First-principles data

MoSi2-type Au₂Al(001) surface [I4/mmm, tetragonal], 8.8 Å thick film
functional: DFT-PBEsol
workfunction: 4.8 eV

NbS2Cl2 [C2/m], neutral Li interstitial, 30-atom cell, from the pure elements
functional: DFT-PBE
remark: doubtful: it includes the strain energy of another functional's geometry
energy of formation: -0.9 eV

tetragonal perovskite SrHfO₃(100) surface, 11.6 Å thick film
functional: DFT-PBE
conduction band minimum below the vacuum level: 2.2 eV

In3PAs2 [P3m1], neutral In vacancy (next to 1 As and 3 P), 24-atom cell, from the pure elements
functional: WC
remark: doubtful: it includes the strain energy of another functional's geometry
energy of formation: 4.0 eV

cubic GaP(110) surface, 3.9 Å thick film
functional: DFT-PBEsol
calculated band gap: 1.9 eV
experiment: bulk GaP (F-43m): band gap = 2.26 eV (300 K)

ordered Na₁.₅Li₁.₅Sb [P3m1, trigonal]
functional: DFT-PBE
unit-cell parameter a: 5.070 Å
length of lattice vector c: 8.964 Å
calculated density: 2.773 g/cm3
average nearest-neighbour interatomic distance: 2.946 Å
shortest nearest-neighbor distance: 2.923 Å

MoCoB [P-62m]
functional: MACE-MPA-0 (machine-learned potential)
formation energy: -0.4 eV/atom

ordered RuGe₀.₇₅Si₀.₂₅ [R3, rhombohedral], neutral Ru vacancy (next to 6 Ge, 6 Ru and 1 Si), supercell size: 32 atoms
functional: WC
calculated energy gap between occupied and unoccupied states: 0.000 eV

AlB2-type HfB₂, Mg on the Hf site, 25% Mg substitution
functional: RPBE
DOS within ~0.4 eV of E_F: 0.148 states/eV per atom

ordered MoSe₁.₅Te₀.₅ [P3m1, trigonal], As on the Te site, site fraction 1/4
functional: WC
calculated maximum gap around the Fermi energy: 0.548 eV
calculated energy gap between occupied and unoccupied states: 0.000 eV
experiment: MoSe1.5Te0.5 (alloy, P63/mmc): optical gap = 1.42 eV (1 layer, photoluminescence peak)

W3Mo2C2P3 [P3m1]
functional: rev-vdW-DF2
DOS within ~0.4 eV of E_F: 0.379 states/eV per atom

Na₆ZnSn₂ [C2/m, monoclinic]
functional: DFT (LDA)
calculated band gap: 0.0 eV

HfVN₂(112̄0) surface [P6̄m2, hexagonal], 8.8 Å thick film
functional: DFT-PBEsol
workfunction: 3.9 eV

ordered BiSbSe₀.₅Te₂.₅ [Pm, monoclinic]
functional: SevenNet-l3i5+D3(BJ) (machine-learned potential)
K_0: 36 GPa

β-Sn₃N₄(0001) surface, 3.4 Å thick film
functional: DFT-HSE06
conduction band minimum below the vacuum level: 4.5 eV

ordered InSe₀.₅S₀.₅ [P6₃mc, hexagonal], 2D form, 2-layer-thick film
functional: HSE06@PBE
calculated direct gap E_g,dir: 1.889 eV

VCoNiSi₃(112̄0) surface [R3m, rhombohedral], 5.7 Å thick film
functional: DFT-PBEsol
workfunction: 4.7 eV

BaMgSi [P4/nmm]
functional: DFT-PBEsol
volume per atom: 27 Å^3/atom
experiment: volume = 27.88 Å³/atom (diffraction)

CrPS₄ [C2/m, monoclinic], neutral Cr vacancy, supercell size: 36 atoms
functional: r2SCAN+rVV10
mean radial shift ⟨Δr⟩ of the defect's first neighbours (negative if inward): 0.083 Å
largest displacement of a host atom: 0.267 Å

CoB(100) surface [Pnma, orthorhombic], 10.2 Å thick film
functional: DFT-PBE
workfunction: 4.3 eV

PtS₂ [P3̄m1, trigonal], 2D form, 2-layer-thick film
functional: DFT-HSE06
conduction band minimum below the vacuum level: 4.6 eV

ordered In₀.₅Ga₀.₂₅Al₀.₂₅N [I4̄, tetragonal]
functional: r2SCAN+D3(BJ)
volume per atom: 13 Å^3/atom

BO₂N [Pmm2, orthorhombic], 2D form, 2-layer-thick film
functional: PBE+D3(BJ)
remark: doubtful
workfunction: 7.5 eV

WTiO4 [Pmma], (100) surface, 3.9 Å film
functional: DFT-PBEsol
average nearest-neighbour interatomic distance: 1.848 Å
geometric slab thickness excluding atomic radii: 2.664 Å
shortest nearest-neighbor distance: 1.752 Å

Na3AgS2 [Ibam], neutral Ag-on-Na antisite (site 1 of 2), 24-atom cell
functional: PBE+D3(BJ)
calculated maximum gap around the Fermi energy: 1.800 eV
calculated energy gap between occupied and unoccupied states: 1.800 eV

ordered W₀.₅Mo₀.₅Ge₀.₅Si₁.₅ [P4mm, tetragonal], Re on the Mo site, site fraction 1/4
functional: DFT (LDA)
DOS within ~0.4 eV of E_F: 0.167 states/eV per atom

TiSn₂S₃Se₃ [P3m1, trigonal], Bi on the Sn site (next to 3 S and 3 Se), 25% Bi substitution
functional: DFT (LDA)
DOS within ~0.4 eV of E_F: 0.270 states/eV per atom

Cd2SSe [P3m1], (11-20) surface, 4.2 Å film
functional: LAK
conduction band minimum below the vacuum level: 3.6 eV

GaBP2 [R3m], (11-20) surface, 5.2 Å film
functional: optB88-vdW
remark: doubtful: it includes the strain energy of another functional's geometry
surface energy σ: 1.1 J/m²

TiNbMo₂(010) surface [Imm2, orthorhombic], 8.8 Å thick film
functional: DFT-PBEsol
surface energy σ: 2.6 J/m²

GeSiO4 [Cmmm]
functional: PBEsol+D3(BJ)
calculated direct gap E_g,dir: 2.350 eV

RhCo, thin (001)-oriented layer, film thickness ca. 8 Å, Miller–Bravais indices {10-11} in the hexagonal parent, Ru substitution at the outermost Co positions
functional: DFT-PBEsol
workfunction: 5.2 eV